{"formula": "CdGeIn₄O₈", "sg": "R3m", "xc": "PBEsol", "bulk elastic modulus [GPa]": 124}
{"formula": "Al3N2P", "sg": "P3m1", "case": "+1.5% shear strain between [0001] and [11-20]", "xc": "LDA", "electronic DOS in a window of about ±0.4 eV centered on the Fermi energy [states/eV per atom]": 0.056}
{"formula": "CaHgCl₂", "sg": "R3̄m", "xc": "PBEsol", "V/N [Å^3/atom]": 31.9}
{"formula": "MgZrN₂", "sg": "R3̄m", "case": "under biaxial strain of +1% in the (0001) plane", "xc": "PBEsol", "total energy per atom referenced to zero strain [meV atom⁻¹]": 3.342, "average of the two in-plane principal stresses (tension taken as positive) [GPa]": 4.886}
{"formula": "NbRhPb", "sg": "F4̄3m", "xc": "LMBJ", "m_h* (harmonic average over directions) [mₑ]": 0.428}
{"formula": "NbMo₃", "sg": "P4₂/mmc", "xc": "PBEsol", "resistivity ρ at 300 K [μΩ·cm]": 34.3}
{"formula": "Li3TaO4", "sg": "I-42m", "case": "on the lattice of Li3VO4", "xc": "AM05", "theoretical minimum direct band gap [eV]": 5.928, "measured": "unstrained Li3TaO4 (alloy, Fm-3m): smallest direct gap = 4.95 eV (diffuse reflectance)"}
{"formula": "SrCaMnSeO₆", "sg": "I4̄", "xc": "HSE06", "remark": "not the ground state", "V/N [Å^3/atom]": 11.4}
{"formula": "ordered AlP₀.₈As₀.₂", "sg": "Imm2", "case": "pressurized to 4 GPa", "xc": "PBEsol", "remark": "without LO-TO splitting", "top zone-centre optical mode [cm-1]": 466}
{"formula": "Bi₃SbSe₂Te₄", "sg": "R3m", "xc": "r2SCAN+D3(BJ)-ATM", "theoretical E_g [eV]": 0.73}
{"formula": "InHCl", "sg": "Immm", "case": "on the lattice of InHBr", "xc": "r2SCAN", "remark": "doubtful: it relaxed to a cell whose proportions differ from the given one's by over 8%", "theoretical E_g [eV]": 2.85}
{"formula": "Zr2Se", "sg": "P63/mmc", "xc": "MS-PBEl", "V/N [Å^3/atom]": 21.9, "measured": "Zr2Se (Pnnm): volume = 19.91 Å³/atom (diffraction)"}
{"formula": "Ga₄SiGe₃O₁₄", "sg": "R3̄m", "xc": "r2SCAN", "theoretical E_g [eV]": 1.75}
{"formula": "Ta₂GaC", "sg": "R3̄m", "xc": "HSE06", "electronic DOS in a window of about ±0.2 eV centered on the Fermi energy [states/eV per atom]": 0.381, "average Fermi velocity [10⁵ m/s]": 6.007}
{"formula": "Ba₃AsCl₃", "sg": "Pm3̄m", "xc": "HSE06", "theoretical E_g [eV]": 1.67}
{"formula": "KHSe", "sg": "R3m", "xc": "r2SCAN", "remark": "without LO-TO splitting", "top zone-centre optical mode [cm-1]": 2376}
{"formula": "AgGaO₂", "sg": "I4̄2d", "xc": "SevenNet-0 (machine-learned potential)", "remark": "doubtful: the cell is unstable against strain in DFT", "bulk elastic modulus [GPa]": 100, "measured": "AgGaO2 (delafossite, R-3m): bulk modulus = 172 GPa (powder, high-pressure X-ray diffraction)"}
{"formula": "Hf₂TiS₃Se₃", "sg": "P3m1", "xc": "r2SCAN0", "theoretical E_g [eV]": 1.81}
{"formula": "Na2HgSiS4", "sg": "I-42m", "case": "on the lattice of Na2HgSiSe4", "xc": "r2SCAN", "lowest zone-centre optic mode frequency (negative when imaginary) [cm-1]": 45.22}
{"formula": "ZrCu3S4", "sg": "P-43m", "xc": "r2SCAN+SOC", "remark": "doubtful: the average over energy may be far from the value at the Fermi level itself, and can even change the other way", "electronic DOS in a window of about ±0.2 eV centered on the Fermi energy [states/eV per atom]": 1.017}
{"formula": "Cd4ZnSeTe4", "sg": "I-4m2", "case": "-0.75% biaxial strain in the (001) plane", "xc": "LDA", "V/N [Å^3/atom]": 31.0}
{"formula": "Cs₂PtF₄Cl₂", "sg": "I4/mmm", "case": "under uniaxial strain of +1% in the [001] direction", "xc": "r2SCAN", "static ε_r": 6.0}
{"formula": "CsPdO₆I", "sg": "P312", "xc": "MACE-MPA-0+D3(BJ) (machine-learned potential)", "stiffness matrix element C44 [GPa]": 6.16, "Poisson's ratio (Voigt–Reuss–Hill average)": 0.319, "polycrystalline longitudinal sound velocity [km/s]": 3.466, "transverse elastic wave velocity in the polycrystal [km/s]": 1.786, "Debye temperature from elastic constants [K]": 228.1}
{"formula": "Cu2ZnSnSeTe3", "sg": "Cm", "case": "+1% biaxial strain in the (001) plane", "xc": "PET-OMat-S (machine-learned potential)", "total energy per atom referenced to zero strain [meV atom⁻¹]": 1.058, "average of the two in-plane principal stresses (tension taken as positive) [GPa]": 0.572}
{"formula": "Ga3AlAs2N2", "sg": "Cmm2", "xc": "r2SCAN", "ΔE_f [eV per atom]": -0.34}
{"formula": "Zr3Pd4Bi2As2", "sg": "I-42m", "xc": "r2SCAN", "electron effective mass m* [mₑ]": 0.25}
{"formula": "Sc₃Si₅", "sg": "P6̄2m", "xc": "MS0", "ΔE_f [eV per atom]": -0.45, "measured": "Sc3Si5 (AlB2 type, P6/mmm): formation enthalpy = -569 kJ/mol, or -0.737 eV/atom (298 K)"}
{"formula": "K₂SeCl₄", "sg": "I4/mmm", "xc": "vdW-DF2", "remark": "doubtful", "m_h* (harmonic average over directions) [mₑ]": 5.334}
{"formula": "TiNbSnC", "sg": "P63mc", "xc": "r2SCAN", "electronic DOS in a window of about ±0.2 eV centered on the Fermi energy [states/eV per atom]": 0.539}
{"formula": "Na₃Sc₂AlSb₃H₃", "sg": "R3", "xc": "PET-MAD-S 1.6+D3(BJ) (machine-learned potential)", "remark": "without LO-TO splitting", "top zone-centre optical mode [cm-1]": 1566}
{"formula": "CaLaPd₂As₂", "sg": "P3̄m1", "xc": "PET-OMat-S (machine-learned potential)", "ΔE_f [eV per atom]": -1.12}
{"formula": "K₃RbAu₂Sb₂", "sg": "Pm", "xc": "PBEsol", "lowest zone-centre optic mode frequency (negative when imaginary) [cm-1]": 30.73}